Computed values

| Formula | Symmetry | Case | Functional | Remark | Result | experimental value |
|---|---|---|---|---|---|---|
| cubic Ir₄TiSc | F4̄3m, no. 216 | - | GGA-PBEsol | - | calculated density 14.91 g cm⁻³; ⟨dNN⟩ 2.715 Å; a-axis lattice constant 7.267 Å; Sc-site bond length averaged over the 16 nearest neighbours 3.046 Å | - |
| orthorhombic SnHf₂SiO₈ | Cmm2, no. 35 | +1.5% biaxial strain in the (010) plane | HSE06@PBE | - | calculated energy gap 4.25 eV | - |
| orthorhombic Ti₂ZrHfO₈ | Imm2, no. 44 | +0.8% biaxial strain in the (001) plane | GGA-PBEsol | - | maximum distance from Hf to its first-shell neighbors 2.086 Å; strain component in the direction normal to (001) -0.465 % | - |
| tetragonal VSi₅C₆ | P4̄m2, no. 115 | - | revTPSS | - | density of states N(E) averaged over approximately EF ± 0.4 eV 0.178 states/eV per atom | - |
| rhombohedral CrCuS₂ | R3̄m, no. 166 | -3% uniaxial strain along [0001] | TPSS | - | calculated energy gap 0.97 eV | CrCuS2 (R3m): band gap = 0.83 eV (nanostructure, UV-vis-NIR absorption) |
| orthorhombic CuCaO₂ | Cmcm, no. 63 | on the lattice of SrCuO2 | GGA-PBEsol | - | ⟨dNN⟩ 2.033 Å; Ca-site bond length averaged over the 7 nearest neighbours 2.580 Å | - |
| H-phase Ti₂CS | - | at 2 GPa | revTPSS | - | density of states N(E) averaged over approximately EF ± 0.2 eV 0.250 states/eV per atom | - |
| rhombohedral SnCaO₃ | R3m, no. 160 | - | LDA | - | formation energy from the elements -2.43 eV/atom | - |
| zinc blende SnGe | - | - | LDA | - | atomic volume 27.8 Å³/atom | - |
| monoclinic InCu₂ScO₄ | C2/m, no. 12 | -2% biaxial strain in the (001) plane | LDA | doubtful | hole effective mass (harmonic mean over directions) 2.731 m₀ | - |
| tetragonal Hg₂Cd₃Se₅ | I4̄m2, no. 119 | - | Stillinger-Weber (force field) | - | atomic volume 27.9 Å³/atom | - |
| orthorhombic VAsH | Immm, no. 71 | on the lattice of VAsF | GGA-PBEsol | - | magnetic moment 0.02 μB/atom | - |
| rhombohedral MnYO₃ | R3̄c, no. 167 | - | GGA-PBE | - | atomic volume 11.4 Å³/atom | MnYO3 (P63cm): volume = 12.52 Å³/atom (200 K, diffraction) |
| orthorhombic TaTiSiGe | Pmmm, no. 47 | -1% biaxial strain in the (010) plane | LDA (VWN) | - | density of states N(E) averaged over approximately EF ± 0.2 eV 0.474 states/eV per atom | - |
| cubic Li₂O | Pn3̄m, no. 224 | - | GGA-PBEsol | - | lowest Γ-point phonon frequency excluding acoustic modes (imaginary reported as negative) -75.65 cm^-1 | - |
| orthorhombic Zn₅Pd₅EuK | Cmm2, no. 35 | - | PET-OMat-S (machine-learned potential) | without LO-TO splitting | top zone-centre optical mode 247 cm^-1 | - |
| tetragonal WTaC₂ | P4/mmm, no. 123 | - | GGA-PBEsol | - | calculated density 15.22 g cm⁻³; ⟨dNN⟩ 2.194 Å; a-axis lattice constant 3.103 Å; c-axis lattice parameter 4.407 Å; W-site bond length averaged over the 6 nearest neighbours 2.197 Å | - |
| monoclinic Fe₄TiLaSi₄ | C2/m, no. 12 | +3% uniaxial strain along [010] | GGA-PBE | - | maximum distance from Si to its first-shell neighbors 2.473 Å; mean ε_trans -0.960 % | - |
| NbWTi2O8 | Imm2 | +2% uniaxial strain along [010], other dimensions held | PET-MAD-S 1.6 (machine-learned potential) | - | strain energy 6.316 meV per atom; tension-positive uniaxial stress 8.999 GPa | - |
| Ti2NbTa2C5 | R3m | - | r²SCAN | - | atomic volume 10.8 Å³/atom | - |
| tetragonal In₄Ni | I4/mmm, no. 139 | - | LDA | doubtful: it includes the strain energy of another functional's geometry | formation energy from the elements 0.02 eV/atom | - |
| B3PAsSb | Imm2 | - | GGA-PBE | doubtful: it includes the strain energy of another functional's geometry | formation energy from the elements 0.08 eV/atom | - |
| cubic Cu₂O | Pn3̄m, no. 224 | +0.75% uniaxial strain along [001] | GGA-PBE | - | lowest Γ-point phonon frequency excluding acoustic modes (imaginary reported as negative) 66.53 cm^-1 | - |
| B2 MgLa | - | -1% biaxial strain in the (110) plane | GGA-PBE | - | lowest Γ-point phonon frequency excluding acoustic modes (imaginary reported as negative) 192.6 cm^-1 | - |
| ScTaO4 | Pc | - | GGA-PBEsol | - | atomic volume 10.7 Å³/atom | - |
| monoclinic Mg₂GeO₂S₂ | Cm, no. 8 | +2.4% biaxial strain in the (001) plane | GGA-PBEsol | - | calculated smallest valence-to-conduction band gap at the same k-point 1.106 eV | - |
| rhombohedral Co₄NbTa | R3̄m, no. 166 | -3% uniaxial strain along [1-100] | PET-OMat-S (machine-learned potential) | - | atomic volume 12.5 Å³/atom | - |
| trigonal W₂HfN₃ | P3̄m1, no. 164 | - | GGA-PBEsol | - | formation energy from the elements -0.63 eV/atom | - |
| elpasolite Cs2LiYCl6 | Fm-3m | -1% uniaxial strain along [110] | GGA-PBEsol | - | total (electronic + ionic) dielectric constant 10.0 | - |
| CdTe | - | -2.4% uniaxial strain along [110] | GGA-PBE | - | calculated energy gap 0.54 eV | unstrained CdTe (zinc blende, F-43m): band gap = 1.5 eV |
| trigonal GaInS₂ | P3̄m1, no. 164 | - | PBE+D3(BJ) | without LO-TO splitting | top zone-centre optical mode 323 cm^-1 | - |
| rhombohedral TiSnC₂ | R3̄m, no. 166 | - | SevenNet-l3i5 (machine-learned potential) | - | K0 226 GPa | - |